DFT results

| crystal | symmetry | case | method | volume per atom [A^3/atom] | expt. |
|---|---|---|---|---|---|
| Al3NP2 | P-4m2 | - | DFT-PBEsol | 16.4 | - |
| ordered Ga0.25Al0.75N | P-43m | under biaxial strain of -0.75% in the (001) plane | LAK | 10.7 | - |
| Fr2AgBiBr2Cl4 | I4/mmm | - | DFT-r2SCAN | 33.6 | - |
| CdSn3Se4 | P4/mmm | - | BEEF-vdW | 27.8 | - |
| ordered In0.5Ga0.25Al0.25P | P3m1 | at 4 GPa | PET-MAD-S 1.6 (machine-learned potential) | 21.9 | - |
| Ta3Nb2Rh | P4/mmm | - | SevenNet-l3i5 (machine-learned potential) | 17.6 | - |
| SbTeS2 | P1 | - | rVV10 | 28.4 | - |
| ordered PbS0.5Se0.5 | I41/amd | at 2 GPa | r2SCAN+SOC | 27.0 | - |
| CV2 | P-3m1 | - | DFT-r2SCAN | 10.8 | CV2 (Pbcn): volume 10.99 Å³/atom (diffraction) |
| Ga2PN | Cm | - | DFT (LDA) | 15.4 | - |
| vacancy-ordered double perovskite Cs2PbCl6 | Fm-3m | - | DFT-r2SCAN | 32.6 | volume 31.57 Å³/atom (diffraction) |
| WMo2Cr | Imm2 | - | DFT-PBEsol | 14.4 | - |